DFT results

* rock-salt ZrC (space group Fm-3m), +2% uniaxial strain along [111]: PBEsol (remark: without LO-TO splitting) highest zone-center phonon 443 cm⁻¹; vs measured: unstrained ZrC (Fm-3m): zone-centre TO phonon 13 THz (zone-centre optical mode, TO and LO not distinguished)
* HfWSi (space group Fmmm): PBEsol (remark: without LO-TO splitting) highest zone-center phonon 440 cm⁻¹
* V4SnB2Se (space group P-6m2): PET-MAD-S 1.6 (machine-learned potential) (remark: without LO-TO splitting) highest zone-center phonon 655 cm⁻¹
* HfZrGa (space group P4/nmm): MACE-MPA-0 (machine-learned potential) (remark: without LO-TO splitting) highest zone-center phonon 153 cm⁻¹
* MgTa3B8 (space group P6/mmm, hexagonal): SevenNet-0 (machine-learned potential) (remark: without LO-TO splitting) highest zone-center phonon 720 cm⁻¹
* CsRb2At3 (space group P-3m1, trigonal): PBEsol (remark: without LO-TO splitting) highest zone-center phonon 80 cm⁻¹
* LaBiRuAlO6 (space group R3, rhombohedral), 12 GPa: SevenNet-0 (machine-learned potential) (remark: without LO-TO splitting) highest zone-center phonon 744 cm⁻¹
* Zr3S5Te (space group P3m1, trigonal), 6 GPa: r2SCAN+D3(BJ) (remark: without LO-TO splitting) highest zone-center phonon 371 cm⁻¹
* ScAuO2 (space group P6_3/mmc, hexagonal): PBEsol (remark: without LO-TO splitting) highest zone-center phonon 694 cm⁻¹
* RuCo3Al4 (space group P4/mmm): PBEsol (remark: without LO-TO splitting) highest zone-center phonon 419 cm⁻¹
* ordered Hf0.5Ti1.5SiC3 (space group P3m1, trigonal): PET-OMat-S (machine-learned potential) (remark: without LO-TO splitting) highest zone-center phonon 760 cm⁻¹
* TaAu (space group P4/mmm, tetragonal): EAM (force field) (remark: doubtful: it relaxed to a cell whose proportions differ from the given one's by over 8%; without LO-TO splitting) highest zone-center phonon 108 cm⁻¹
* BeZnGe2As4 (space group I-4, tetragonal): PET-MAD-S 1.6+D3(BJ) (machine-learned potential) (remark: without LO-TO splitting) highest zone-center phonon 521 cm⁻¹
* CaAg2Sn (space group Fm-3m): PBEsol (remark: without LO-TO splitting) highest zone-center phonon 200 cm⁻¹
* YNiSb (space group P6_3/mmc, hexagonal): PET-OMat-S (machine-learned potential) (remark: without LO-TO splitting) highest zone-center phonon 228 cm⁻¹
* ordered Mg0.25Hg0.5Zn0.25Se (space group R3m, rhombohedral): HSE06 (remark: without LO-TO splitting) highest zone-center phonon 298 cm⁻¹
* ZrNi4Au (space group F-43m, cubic): PBEsol (remark: without LO-TO splitting) highest zone-center phonon 375 cm⁻¹
* HgB2C8N8 (space group P-3m1), -1.5% biaxial strain in the (0001) plane: PET-MAD-S 1.6+D3(BJ) (machine-learned potential) (remark: without LO-TO splitting) highest zone-center phonon 2212 cm⁻¹
* zincite (zinc monoxide): PBEsol (remark: without LO-TO splitting) highest zone-center phonon 532 cm⁻¹; vs measured: highest zone-centre phonon 552 cm⁻¹ (the silent B1 mode, at 10 K, by inelastic neutron scattering, on a single crystal)
* ZnZr3Ti2 (space group P4/mmm, tetragonal): PBEsol (remark: without LO-TO splitting) highest zone-center phonon 230 cm⁻¹
* ordered Sr0.5Ca0.5F (space group R-3m, rhombohedral): PBEsol (remark: without LO-TO splitting) highest zone-center phonon 314 cm⁻¹
* Ba2TeI2 (space group R-3m, rhombohedral): rVV10 (remark: without LO-TO splitting) highest zone-center phonon 118 cm⁻¹
* SnIn2GeN4 (space group I-42m): HSE06 (remark: without LO-TO splitting) highest zone-center phonon 691 cm⁻¹
* ordered In0.5Ga0.5As0.75Sb0.25 (space group R3m, rhombohedral): PBEsol (remark: without LO-TO splitting) highest zone-center phonon 248 cm⁻¹